First-principles data

| Compound | Symmetry | Method | Result | measured |
|---|---|---|---|---|
| Mg$_3$PtIn | No. 12 | r2SCAN | unscreened Drude ħω_p 4.94 eV; minimum principal-axis bare plasma energy ħω_p,min 4.22 eV; lowest-energy plasmon 11.71 eV; plasmonic figure of merit −ε′/ε″ at 633 nm 0.51; solar absorptance at zero transmittance 32 %; daylight transmittance of a 10 nm film 22 % | - |
| Cu2GaAlTe4 | I-4 | HSE06 | computed E$_g$^dir 1.71 eV; computed energy gap including spin-orbit interaction 1.37 eV; computed min. direct gap (incl. SOC) 1.48 eV | Cu2GaAlTe4 (alloy, I-42d): band gap = 1.45 eV (nanostructure) |
| Cs$_3$Ca$_2$I$_7$ | No. 139 | HSE06 | computed band-gap energy 4.7 eV | - |
| SrMn$_3$P$_2$ | No. 12 | r2SCAN | principal component of the electric field gradient at the strontium site -4.26 ×10²¹ V/m²; EFG asymmetry parameter η at the Sr site 0.85; abs(C$_Q$) for Sr 31.4 MHz; highest Sr NQR frequency 4.91 MHz | - |